Calculated properties

Compound; Space group; Functional; Remark; Result; lab value
C2H4N4; Cc; r²SCAN; -; cell volume per atom 10.3 Å^3/atom; volume = 10.35 Å³/atom (296 K, diffraction)
(2 0 1)-oriented ordered Cu2Te2.5Se0.5 surface; Pmmn, #59; r²SCAN; -; E_vac − E_F 5.11 eV; -
Ga2BiTe; P4/mmm, #123; PBEsol; -; compression modulus 56 GPa; -
Pt2Ge3; Pnma, #62; r²SCAN; another defect is cheaper; minimum site-exchange energy of two unlike atoms 2.72 eV; -
Cs3Tl2I7; I4/mmm, #139; r²SCAN; -; "degree of elongation of the equilibrium particle shape 1; ECS flatness 1.19; particle sphericity from the Wulff construction 0.92; area fraction of {001} facets in the Wulff shape 26.7 %"; -
(10-14)-oriented Fe2Co3Ga surface; P-3m1, #164; RPBE; -; E_vac − E_F 4.58 eV; -
HfCuSi2; P4/nmm, #129; r²SCAN; -; formation energy per atom -0.47 eV per atom; -
Mn7F16; C2/m, #12; r2SCAN+U; -; compression modulus 63 GPa; -